formula, symmetry, system, theory, volume [Å³/atom], measured
Pb2TeS, P4/mmm, -, PBEsol, 30, -
AlIn5N6, "R3, #146", -, SevenNet-l3i5 (machine-learned potential), 15, -
LiNbO3-type magnesium metasilicate, -, +3% uniaxial strain parallel to [0001], PBEsol, 9, unstrained MgSiO3 (Pbca): volume = 10.39 Å³/atom (diffraction)
ordered Ge1.5Si1.5N4, "Pm, #6", under biaxial strain of -2% in the (001) plane, PET-MAD-S 1.6+D3(BJ) (machine-learned potential), 11, -